According to DFT (PBEsol), a Sc_{Ba} center in tetragonal Ba2 O6 Sn1 Zr1 (space group P4/mmm) (1-in-6 replacement) has a calculated largest gap near EF of 1.815 eV and a calculated highest occupied to lowest unoccupied eigenvalue gap of 0.000 eV. In experiments on undoped BaZr0.5Sn0.5O3 (alloy, Pm-3m), the band gap is 4.2 eV (UV-vis diffuse reflectance at room temperature).
According to r2SCAN meta-GGA, trigonal Cu2 Ru2 Y1 Zr1 (space group P3m1) (remark: doubtful: it includes the strain energy of another functional's geometry) has a ΔHf of -0.25 eV/atom.
According to DFT (PBE), a neutral Sb_{Ge} center in rhombohedral Ge1 Sb2 Te4 (space group R3m) (28-atom supercell, referenced to the pure elements) (remark: doubtful: it includes the strain energy of another functional's geometry) has an E_form of 0.43 eV.
According to r2SCAN+D4, Sb4Se3Te3 (space group Pm) (remark: doubtful: it includes the strain energy of another functional's geometry) has a ΔHf of -0.17 eV/atom.
According to DFT (PBEsol), CaFeP2O7 (space group P-1) has a lattice parameter a of 6.435 Å, a lattice constant b of 6.455 Å and a unit-cell parameter c of 6.592 Å.
According to DFT (PBE), hexagonal Pb1 S2 Ta1 (space group P-6m2) has a volume per atom of 22.3 Å^3/atom.
According to PET-OMAD-S (machine-learned potential), the (110) tetragonal Hf1 N2 Ti1 surface (space group P4/mmm) (4.4-Å-thick slab) has a surface energy of 1.37 J m⁻².
According to TASK, a neutral Va_{Si} center (site 8 of 9) in monoclinic Ge1 Si9 (space group Cm) (supercell size: 30 atoms) has a total magnetic moment per cell of 2 μB and a max. atomic spin moment ms of 0.199 μB.
According to DFT (PBE), tetragonal Co2 Pd1 (space group I4/mmm) has a volume per atom of 12.5 Å^3/atom.
According to revTPSS, trigonal Al1 As1 Ga1 N1 (space group P3m1) ((0001) biaxial strain ε∥ = -1%, ordered-cell indexing) has a DOS within ~0.4 eV of EF of 0.146 states/eV per atom.
At the PET-OMat-S+D3(BJ) (machine-learned potential) level, a neutral Va_{N} center (site 6 of 6) in monoclinic Al5 In1 N6 (space group Cm) (36-atom supercell, referenced to the pure elements) shows an E_form of 3.53 eV.
At the r2SCAN meta-GGA level, the (11-20) AlB2-type YB2 surface (space group P6/mmm) (6.5-Å-thick slab) shows a DOS within ~0.2 eV of EF of 0.439 states/eV per atom.
At the r2SCAN+rVV10 level, the (001) surface of rutile SnO2 (space group P42/mnm) (8.1 Å film) shows a CBM depth below vacuum of 5.90 eV. Experiment gives SnO2 (P42/mnm) an electron affinity of 5 eV.
According to DFT (PBEsol), the (010) surface of SnSiO4 (space group Cmmm) (16.1 Å film) has a calculated bandgap energy of 1.47 eV.
At the PET-OMAD-S (machine-learned potential) level, a (111) slab of auricupride (Cu3Au) (11.0-Å-thick slab) shows a surface energy of 1.38 J m⁻².
At the DFT (PBE) level, the (100) tetragonal Ca1 Mg2 S5 Sn2 surface (space group I4/mmm) (6.0-Å-thick slab) shows a surface energy of 0.66 J m⁻².
According to DFT (PBEsol), orthorhombic Al3 As2 P1 (space group Cmc2_1) has a calculated bandgap energy of 1.72 eV.
At the DFT-LDA level, a neutral Mo_{i} center in orthorhombic Mo2 Re1 S8 Ta1 (space group Pmm2) (24-atom supercell, referenced to the pure elements) (remark: doubtful: it includes the strain energy of another functional's geometry) shows an E_form of 2.00 eV.
According to DFT (PBE), a Ta_{W} center in tetragonal Mo1 O6 W1 (space group P4cc) (1-in-4 replacement) has a lattice parameter a of 5.356 Å, a unit-cell parameter c of 8.130 Å, a ⟨d⟩ from the doped site to its 5 NNs of 1.945 Å and a relative change in volume per atom of 2.765 %.
According to SevenNet-l3i5 (machine-learned potential), TiNbO4 (space group Pmn21) has a ΔHf of -2.71 eV/atom.
At the r2SCAN+rVV10 level, a neutral O_{i} center in beta-SrSi2 (space group I4_1/amd) (strontium-rich, 30 atoms/cell) (remark: doubtful: it includes the strain energy of another functional's geometry) shows an E_form of -3.53 eV.
At the DFT (PBEsol) level, the (110) rock-salt CrN surface (4.3-Å-thick slab) (remark: not the ground state) shows a DOS within ~0.2 eV of EF of 0.850 states/eV per atom, a spin polarisation in the vicinity of the Fermi level of 49.17 % and a max. atomic spin moment ms of 2.205 μB.
At the DFT (PBE) level, the (110) orthorhombic O5 Ta2 surface (space group Cmmm) (3.7-Å-thick slab) (remark: doubtful: it includes the strain energy of another functional's geometry) shows a surface energy of 0.54 J m⁻².
According to DFT (PBE), rhombohedral Cd1 Pb1 Te2 (space group R-3m) (remark: doubtful: the average over energy may be far from the value at the Fermi level itself, and can even change the other way) has a DOS within ~0.4 eV of EF of 0.146 states/eV per atom.